Formula, Symmetry, Case, Functional, Remark, Result, experiment
arsenolamprite (As), -, -, PBEsol+D3(BJ), -, electronic DOS in a window of about ±0.2 eV centered on the Fermi energy 0.096 states/eV per atom, -
tetragonal GeO2, -, "(100) facet, 6.6 Å film", PBEsol, -, calculated minimum vertical band gap 2.358 eV, "bulk GeO2 (rutile, P42/mnm): band gap 4.6 eV (single crystal, spectroscopic ellipsometry)"
monoclinic HfTa2Mo2C5, C2/m, "(110) facet, 11.9 Å film", r²SCAN+D3(BJ), doubtful: it includes the strain energy of another functional's geometry, surface energy σ 3.4 J/m², -
rhombohedral InAlS3, R3c, "Pb_In center, 1 in 6", PBEsol, doubtful, total spin moment per cell 0.114 μB; largest single-site spin moment (m_max) 0.016 μB, -
alpha-Si3N4, -, "C_N center (site 1 of 4), 1 in 16", PBE, -, total spin moment per cell 0.999 μB; largest single-site spin moment (m_max) 0.361 μB, -
tetragonal Ca4Bi2O, I4/mmm, "(100) facet, 9.4 Å film", PBEsol, -, surface energy σ 0.9 J/m², -
orthorhombic Fe5CoNi2, Cmm2, "(010) facet, 5.8 Å film", PBEsol, -, net magnetic moment μ 2.1 Bohr magnetons per atom, -
tetragonal CoPtNi, I4mm, "(110) facet, 5.6 Å film", PBEsol, -, surface energy σ 2.5 J/m², -
monoclinic NbSnS4, C2/m, -, PBE, doubtful: it includes the strain energy of another functional's geometry, ΔHf -0.6 eV atom⁻¹, -
orthorhombic FeCoPdNi, Pmmm, "Au_Ni center, 25% Au", PBEsol, -, electronic DOS in a window of about ±0.4 eV centered on the Fermi energy 0.807 states/eV per atom; spin polarization near the Fermi level -60.24 %; total spin moment per cell 21.99 μB; largest single-site spin moment (m_max) 2.911 μB, -
C49-TiSi2, -, "(001) facet, 8.9 Å film", rVV10, doubtful, electronic DOS in a window of about ±0.2 eV centered on the Fermi energy 0.346 states/eV per atom, -
rhombohedral CsRbH2, R-3m, "(11-20) facet, 8.6 Å film", PBE+D4, doubtful: it includes the strain energy of another functional's geometry, surface energy σ 0.3 J/m², -